{"formula": "c-BAs", "measured": "refractive index 3.29 (zincblende, 298 K)", "xc": "revPBE", "remark": "of the electrons alone, at long wavelengths", "refraction index": 3.15, "optical birefringence": 0.000}
{"formula": "rock-salt SrS", "sg": "Fm-3m", "measured": "zone-centre TO phonon 194 cm⁻¹ (NaCl type)", "xc": "revPBE", "Γ-point TO mode frequency [cm⁻¹]": 162}
{"formula": "pyrite-type MnS2", "xc": "r2SCAN", "C66 [GPa]": 37.7}
{"formula": "NaCl-type CsH", "measured": "bulk modulus 8 GPa (powder, high-pressure X-ray diffraction)", "xc": "optB88-vdW", "bulk modulus B [GPa]": 11}
{"formula": "europium magnesium antimonide (EuMg2Sb2)", "sg": "P-3m1", "xc": "HSE06+D3", "calculated lowest direct bandgap [eV]": 1.66}
{"formula": "CuAs2O4", "sg": "P42/mbc", "measured": "a = 8.592, c = 5.573 Å (tetragonal trippkeite (schafarzikite type), crystal structure determination)", "xc": "RPBE", "remark": "it relaxed far from the starting structure", "length of lattice vector a [Å]": 10.594, "cell parameter along the c axis [Å]": 5.717}
{"formula": "lutetium cobalt carbide (LuCoC2)", "sg": "Amm2", "xc": "OFR2", "μ_spin(Co) [μB]": 0.00}
{"formula": "SbSeI", "sg": "Pnma", "measured": "SbSeI (Pnma): highest zone-centre phonon 206 cm⁻¹ (film, Raman scattering)", "xc": "r2SCAN+rVV10, harmonic", "remark": "without LO-TO splitting", "highest phonon wavenumber at q = 0 (without LO–TO splitting) [cm⁻¹]": 218}
{"formula": "EuB6", "sg": "Pm-3m", "xc": "RPBE", "μ_spin(Eu) [μB]": 6.69}
{"formula": "C15 ZrMo2", "sg": "Fd-3m", "measured": "a = 7.58 Å", "xc": "B3LYP", "length of lattice vector a [Å]": 7.639}
{"formula": "C", "sg": "Fd-3m", "measured": "volume 5.67 Å³/atom (323 K, diffraction)", "xc": "r2SCAN+D4", "average volume per atom [Å^3/atom]": 5.6}
{"formula": "diamond-cubic Ge", "measured": "volume 22.63 Å³/atom (298 K, diffraction)", "xc": "LDA", "average volume per atom [Å^3/atom]": 22.2}
{"formula": "FeGa3 intermetallic", "sg": "P42/mnm", "xc": "vdW-DF-cx", "calculated lowest direct bandgap [eV]": 0.64}
{"formula": "bismuthinite (Bi2S3)", "sg": "Pnma", "measured": "a = 11.354, b = 3.991, c = 11.188 Å (diffraction, on the paper's own axes)", "xc": "r2SCAN", "length of lattice vector a [Å]": 11.654, "lattice constant b [Å]": 4.001, "cell parameter along the c axis [Å]": 11.179}
{"formula": "aluminum tungsten oxide (Al2W3O12)", "sg": "Pbcn", "xc": "r2SCAN", "remark": "without LO-TO splitting", "highest phonon wavenumber at q = 0 (without LO–TO splitting) [cm⁻¹]": 1059}
{"formula": "FePS3", "sg": "C2/m", "xc": "r2SCAN", "cohesive energy E_coh [eV/atom]": 3.80}
{"formula": "LiBa4Ga5Se12", "sg": "P-421c", "xc": "PBE+D3", "E_f [eV/atom]": -1.24}
{"formula": "HT-LiCoO2", "measured": "volume 8.04 Å³/atom (298 K, diffraction)", "xc": "vdW-DF-cx", "average volume per atom [Å^3/atom]": 8.0}
{"formula": "orthorhombic SmCrO3", "measured": "a = 5.482, b = 7.632, c = 5.363 Å (orthorhombic perovskite, Pnma setting, powder XRD, on the paper's own axes)", "xc": "MS2", "length of lattice vector a [Å]": 5.508, "lattice constant b [Å]": 7.628, "cell parameter along the c axis [Å]": 5.329}
{"formula": "Ba2BiFeS5", "sg": "Pnma", "xc": "HSE06", "Debye temperature θD [K]": 218}
{"formula": "Cs2ZnGe3Se8", "sg": "P212121", "measured": "volume 30.14 Å³/atom (293 K, diffraction)", "xc": "SCAN", "average volume per atom [Å^3/atom]": 31.2}
{"formula": "hambergite (Be2(BO3)(OH))", "measured": "volume 8.26 Å³/atom (diffraction)", "xc": "r2SCAN+D4", "average volume per atom [Å^3/atom]": 8.1}
{"formula": "L21 Ni2HfSn", "measured": "a = 6.237 Å (AlCu2Mn type, powder)", "xc": "r2SCAN+rVV10", "length of lattice vector a [Å]": 6.205}
{"formula": "alpha-P4S3", "xc": "HSE06+D3", "calculated band gap [eV]": 3.21}